Computed values

Compound; Space group; Case; lab value; Theory; Remark; Result
Cr7Ge; Pm-3, cubic; (001)-plane biaxial strain: -0.5%; -; HISS; -; V/N 11.2 Å3/atom
MgGa2Te4; R-3m, rhombohedral; -; -; rVV10; -; V/N 32.0 Å3/atom
W4S3Se5; P3m1, trigonal; (0001)-plane biaxial strain: +1.2%; -; GFN1-xTB (tight binding); doubtful: it relaxed to a cell whose proportions differ from the given one's by over 8%; V/N 18.4 Å3/atom
KCdSb; P4/nmm; -; -; PET-OMAD-S (machine-learned potential); -; formation enthalpy -0.40 eV atom⁻¹
AgAlSe2; P4_2/m, tetragonal; -; AgAlSe2 (I-42d): band gap = 2.55 eV; GW (G0W0@HSE06); -; calculated E_g 4.18 eV
Mg2HfTiO6; R3; -; -; r2SCAN-L; -; calculated smallest direct gap 3.783 eV
CaSb2S4; R-3m, rhombohedral; -; -; PBEsol+D3; -; V/N 23.1 Å3/atom
NiWF6; R-3, rhombohedral; -; -; SevenNet-l3i5 (machine-learned potential); -; V/N 13.6 Å3/atom
CaBiO2Cl; Cmcm, orthorhombic; -; -; MVS; -; CBM effective mass 0.73 m₀
BiSeO; I4/mmm, tetragonal; -; -; LDA; -; calculated E_g 0.20 eV
Zr3RhNi2; P4/mmm, tetragonal; -; -; r²SCAN; -; V/N 16.8 Å3/atom
Mg2STe; P3m1, trigonal; (0001)-plane biaxial strain: +1.5%; -; CAM-B3LYP; without LO-TO splitting; highest Γ-point phonon frequency 342 cm^-1
Pd3Ag2AuO6; P2/m, monoclinic; -; -; r²SCAN; -; "lattice parameter along the a axis 4.484 Å; lattice parameter b 5.391 Å; unit-cell edge length c 6.952 Å; D_calc 8.360 g/cm3; avg. NN distance r_NN 2.045 Å; lattice parameter β (conventional cell) 101.9 °"
Cd4MgS4Te; I-4m2, tetragonal; -; -; PET-MAD-S 1.6 (machine-learned potential); -; "lowest ω_opt(Γ) (< 0 if imaginary) 35.05 cm^-1; lattice thermal conductivity (κ_xx + κ_yy + κ_zz)/3 at room temperature 4.460 W/(m·K); basal-plane (⊥ c) lattice thermal conductivity at room temperature 5.381 W/(m·K); average lattice thermal conductivity of the isotopically pure crystal at room temperature 4.564 W/(m·K)"
Li2SnGeS4; I-42m, tetragonal; -; -; HSE; -; formation enthalpy -0.81 eV atom⁻¹
VFe3; Pm-3m; -; -; EV93; doubtful; "DOS within ~0.2 eV of E_F 1.012 states/eV per atom; mean Fermi speed 2.304 10⁵ m/s; spin polarization ratio near the Fermi energy -87.48 %; maximum local spin moment 2.168 μB"
TaPd2; I4/mmm, tetragonal; -; TaPd2 (Immm): volume = 15.36 Å³/atom (diffraction); LDA; -; V/N 15.2 Å3/atom
CdS; R3m, rhombohedral; -; CdS (F-43m): volume = 24.81 Å³/atom (diffraction); GGA-PBEsol; -; V/N 24.7 Å3/atom
TaCuSi2; P4/nmm, tetragonal; -; -; PET-OMat-S (machine-learned potential); -; "isotropic shear modulus μ (Hill approximation) 74.02 GPa; E_Hill 192.5 GPa; single-crystal elastic constant C11 230.6 GPa; single-crystal elastic constant C12 168.5 GPa; single-crystal elastic constant C13 112.4 GPa; single-crystal elastic constant C33 213.1 GPa"
Pt4Rh6LiAu; I4/mmm, tetragonal; -; -; MACE-MPA-0 (machine-learned potential); -; lowest ω_opt(Γ) (< 0 if imaginary) 61.47 cm^-1
RhPdZnAl; P4mm, tetragonal; -; -; GGA-PBEsol; -; V/N 13.5 Å3/atom
Sr2CdPbTe4; P2/m; -; -; GGA-PBEsol; without LO-TO splitting; highest Γ-point phonon frequency 138 cm^-1
RuO2; Pa-3; -; RuO2 (P42/mnm): volume = 10.46 Å³/atom (diffraction); vdW-DF3-opt2; -; V/N 9.5 Å3/atom
Ca2VAsO7; Cm; +1% uniaxial strain along [100]; -; r2SCAN+D3(BJ); -; "elastic strain energy 0.491 meV per atom; tension-positive uniaxial stress 1.103 GPa"
La2InSi; P4/mmm, tetragonal; -; -; HSE; doubtful: it includes the strain energy of another functional's geometry; formation enthalpy -0.60 eV atom⁻¹
face-centered cubic Au; -; (111)-plane biaxial strain: -3%; -; SevenNet-0 (machine-learned potential); -; "elastic strain energy 6.786 meV per atom; avg. in-plane stress (+ = tension) -2.656 GPa"
Hf2InC; R3m, rhombohedral; -; -; GGA-PBEsol; -; lowest ω_opt(Γ) (< 0 if imaginary) 76.48 cm^-1
MgHg2Se2Te; Imm2; -; -; PET-OMat-S (machine-learned potential); without LO-TO splitting; highest Γ-point phonon frequency 265 cm^-1
Sr2IrH5; I4mm, tetragonal; -; -; r²SCAN; -; V/N 13.9 Å3/atom
Nb3Mo3CuAl; R3, rhombohedral; -; -; HSE; -; V/N 15.8 Å3/atom
LuScTi4Co6; I4/mmm, tetragonal; -; -; GGA-PBEsol; -; V/N 13.6 Å3/atom
HfAg2; P6/mmm, hexagonal; using the HfCu2 cell parameters; -; HSE; -; "DOS within ~0.2 eV of E_F 0.393 states/eV per atom; mean Fermi speed 5.966 10⁵ m/s"